Computed values

Compound	Symmetry	System	Functional	Remark	Result	measured
NiRu<sub>3</sub>Al<sub>4</sub>	No. 229	-	r²SCAN	-	ΔH<sub>f</sub> -0.8 eV per atom	-
rhombohedral LaCuO<sub>3</sub>	-	-	r2SCAN+rVV10	-	volumetric mass density 7.32 g/cc; energy above the convex hull of competing phases -49 meV/atom; atomisation energy per atom 5.72 eV per atom	-
ScV<sub>2</sub>O<sub>6</sub>	No. 1	-	r2SCAN+U	-	elastic shear modulus 74 GPa; elastic modulus 189 GPa	-
(01-12) Ni<sub>2</sub>In<sub>3</sub> surface	No. 164	spin-restricted	r²SCAN	-	E<sub>surf</sub> 1.2 J/m²	-
UCoSn	P-62m	(10-10) surface	r²SCAN	-	workfunction 3.9 eV	-
Zn2PN3	Cmc21	-	r2SCAN+rVV10	-	highest AO figure of merit for longitudinal acoustic waves 1.70 10⁻¹⁵ s³/kg; largest Brillouin scattering figure of merit n⁷p²/ρv 12.2 10⁻⁹ m² s/kg; mean refractive index change per unit pressure -1.91 10⁻³ per GPa; max. stress optical coefficient (SOC) 5.40 per TPa	-
Zr15VO32	P1	-	HSE06, on the structure from r2SCAN, of the electrons alone, at long wavelengths	-	birefringence δ 0.069; index of refraction 2.145	-
spinel mercury chromite	-	-	r²SCAN	the magnetic order is undecided	site magnetic moment (max.) 2.47 Bohr magnetons; volume magnetization μ<sub>0M</sub> 0.85 T; magnetic energy difference ΔE = E<sub>other</sub> − E<sub>FM</sub> (lowest-energy other order) 1 meV per magnetic atom	ordered moment 1.74 μB (for Cr, assuming a single magnetic phase, at a low temperature, by neutron diffraction, on a polycrystal)
Mg2GeO4	C2/m	(11-1) surface	r²SCAN	-	E<sub>surf</sub> 0.7 J/m²	-
dithallium pentasulfide	No. 19	-	r2SCAN+rVV10	-	atomic volume 26 Å³ per atom	volume 25.97 Å³/atom (diffraction)
sodium zinc orthosilicate	No. 7	-	r²SCAN	-	ε<sub>∞</sub> 2.64	-
YMg<sub>2</sub>In<sub>3</sub>	No. 123	spin-orbit: if heavy	r²SCAN	-	r2SCAN electron-phonon resistivity at 300 K in the lowest-resistivity direction, including any SOC correction 13.03 uOhm cm; resistivity along the most resistive direction divided by that along the least resistive (r²SCAN, any spin-orbit correction included) 1.62; r2SCAN Ziman electron-phonon resistivity at 77 K, SOC-corrected where applicable 2.87 uOhm cm; d ln ρ<sub>e</sub>-ph/dT at T = 300 K (r2SCAN, SOC-corrected where applicable) 0.350 % per K; Drude relaxation time at 300 K (r2SCAN, with any spin-orbit correction) 13.3 fs; r²SCAN intraband plasma frequency with spin-orbit coupling correction, if any 4.97 eV	-
CuSbS3	R-3	-	r2SCAN+rVV10	-	bulk elastic modulus 45 GPa	-
lithium manganese hydroxyphosphate	No. 2	-	r²SCAN	-	ΔH<sub>f</sub> -2.2 eV per atom	-
BT2	No. 62	-	TASK	-	calculated energy difference ΔE<sub>g</sub> between the smallest direct and fundamental band gaps in TASK 0.19 eV	-
Na<sub>4</sub>ZnP<sub>2</sub>	No. 166	-	r2SCAN+rVV10	-	phonon thermal conductivity κ<sub>ph</sub> in the direction where it is highest, from the Boltzmann equation with r2SCAN at 300 K 2.77 W/m·K	-